First-principles data

Within HSE06, a (001)-oriented surface of Sr<sub>2</sub>SiO<sub>4</sub> (strontium orthosilicate) in Fddd (6.4 Å slab) is found to have a computed E<sub>g</sub>^dir of 4.923 eV.

Measurements on GeSe (Pnma) find a smallest direct gap of 1.52 eV (nanostructure, 4 layers, diffuse reflectance). Within LDA, a sheet of GeSe in R-3m (4 layers) is found to have a computed E<sub>g</sub>^dir of 0.355 eV.

An atomically thin sheet of YHBrI in P-3m1 (3 monolayers) was studied in HISS+SOC, where its computed E<sub>g</sub>^dir equals 4.435 eV and its harmonic mean of the directional hole effective masses equals 0.932 m₀.

Within HISS, the (11-20) surface of Al5As2Sb3 in R3m (8.4 Å film) is found to have a computed E<sub>g</sub>^dir of 2.004 eV.